First-principles data

BeCoFeSi (F-43m, no. 216), (110) surface, slab thickness = 5.6 Å by SevenNet-0 (machine-learned potential) => surface formation energy 2.1 J/m2
zinc-blende cadmium selenide, (110) surface, slab thickness = 8.6 Å by DFT-PBE (remark: doubtful: it includes the strain energy of another functional's geometry) => surface formation energy 0.3 J/m2
NiPtSi2 (P4mm, no. 99), Au incorporated on the Pt sublattice (Au_Pt), 12.5% Au doping by DFT-PBEsol => cell length a 3.276 Å, cell length c 4.858 Å, average nearest-neighbor distance at the 6-coordinate dopant site 2.542 Å, relative change in volume per atom 0.839 %
SnC (tin carbide) (P63mc, no. 186) by DFT-PBEsol => cell length a 3.556 Å, cell length c 11.63 Å
rutile cobalt(II) fluoride, Al incorporated on the Co sublattice (Al_Co), 1-in-8 doping, with -1.6% equibiaxial strain parallel to (001) by DFT-PBEsol => cell length a 4.542 Å, cell length c 3.198 Å, average nearest-neighbor distance at the 6-coordinate dopant site 1.821 Å, relative change in volume per atom -1.206 %
3R-copper indium oxide by DFT-PBE => mean atomic volume 14 Å³ per atom [measured: volume = 13.60 Å³/atom (diffraction)]
titanium dioxide-II (Pbcn, no. 60), (010) surface, slab thickness = 11.0 Å by DFT-PBEsol => electron affinity 4.5 eV [measured: TiO2 (rutile, P42/mnm): electron affinity = 4 eV (single crystal, derived from Au barrier height, assuming effective mass 9 m0, Au Schottky barrier)]
NaCl-type scandium phosphide, (001) surface, slab thickness = 10.6 Å by DFT-PBE => electron work function 4.4 eV
GeO2 (germanium dioxide) (P43212, no. 96), (100) surface, slab thickness = 7.5 Å by DFT-HSE06 => electron affinity 4.5 eV
AlGa2Sb3 (P3m1, no. 156), (11-20) surface, slab thickness = 8.6 Å by DFT (LDA) => electron affinity 4.3 eV
B6P (R-3m), (0001) surface, 7.9 Å film by DFT-HSE06 => calculated Eg (direct) 2.286 eV
ordered Al0.5Ga0.5P (P-4m2, no. 115), neutral P-on-Al antisite defect (P_Al) (site 1 of 2), 24-atom simulation cell by DFT-PBE => average displacement of first-nearest-neighbor atoms away from the defect site 0.016 Å, largest atomic shift in the host crystal 0.035 Å
alpha-SnSe (Pnma), sheet, 3 layers by rev-vdW-DF2 => cleavage energy Ecl 0.5 J/m2
fluorite-type nickel disilicide, (111) surface, slab thickness = 12.6 Å by LDA (VWN) => density of states within about 0.2 eV of the Fermi energy 0.331 states/eV per atom
3R-MoS2 (R3m), sheet, 1 layer by LDA (VWN) => calculated energy gap 1.8 eV
Al2InSb3 (P1, no. 1) by DFT-r2SCAN => cell length a 4.454 Å, unit-cell parameter b 7.723 Å, cell length c 11.78 Å
Al3CuTi (P3m1, no. 156), (11-20) surface, slab thickness = 4.2 Å by DFT-PBE (remark: doubtful: it includes the strain energy of another functional's geometry) => surface formation energy 1.2 J/m2
Ga2MgSc2 (P4/mbm, no. 127) by DFT-r2SCAN => density of states within about 0.4 eV of the Fermi energy 0.623 states/eV per atom
HgMg5SSe3Te2 (Cm, no. 8) by DFT-PBEsol => effective mass of electrons 0.16 m₀
antifluorite potassium hexachloroplatinate, (110) surface, slab thickness = 3.4 Å by DFT-PBEsol => ionization energy 6.8 eV
orthorhombic InS (Pnnm), neutral In vacancy, 32-atom cell, In-rich by DFT-PBEsol => energy of formation 3.2 eV
CaSi2 (calcium disilicide) (P4332, no. 212), neutral Si vacancy (V_Si), 24-atom simulation cell by DFT-PBE => average displacement of first-nearest-neighbor atoms away from the defect site -0.207 Å, largest atomic shift in the host crystal 0.364 Å
α-PbO2-type zinc fluoride, Cu incorporated on the Zn sublattice (Cu_Zn), 12.5% Cu doping by DFT-r2SCAN => cell length a 4.655 Å, unit-cell parameter b 5.651 Å, cell length c 5.160 Å, average nearest-neighbor distance at the 6-coordinate dopant site 2.028 Å, relative change in volume per atom -0.148 %
Al3Cu (P4/mmm, no. 123), neutral Al-on-Cu antisite defect (Al_Cu), 32-site supercell, μ_Cu at the Cu-rich limit by PET-OMAD-S (machine-learned potential) => energy of formation 0.9 eV
B4Ta3V3 (P2/m, no. 10), neutral Ta vacancy (Vac_Ta) (12-fold site), 30-atom simulation cell by DFT-r2SCAN => density of states within about 0.4 eV of the Fermi energy 0.424 states/eV per atom
Al6AsP3Sb2 (C2, no. 5) by DFT-PBE => ΔHf -0.4 eV atom⁻¹
ordered Cd0.75Zn0.25S0.5Se0.5 (Cm, no. 8), (010) surface, slab thickness = 10.4 Å by Stillinger-Weber (force field) => surface formation energy 0.9 J/m2
Mg4SiGe (P4/mmm), Bi substituting for Mg, 1 in 16 by PET-OMat-S (machine-learned potential) => energy of substitution 1.8 eV
GaAlAsSb (R3m), Te substituting for As, 1 in 7 by DFT (LDA) => calculated HOMO-LUMO energy gap ΔEHL 0.000 eV
ScAlN2 (R3m), (11-20) surface, 4.8 Å film by PET-OMat-S (machine-learned potential) => surface formation energy 1.6 J/m2
MgO2Sn (P21/m, no. 11), (010) surface, slab thickness = 7.0 Å by DFT-r2SCAN => calculated energy gap 2.1 eV
BiSb3Se6 (Cm, no. 8), isolated sheet, 2-layer-thick film by PBEsol+D3(BJ) => calculated Eg (direct) 0.419 eV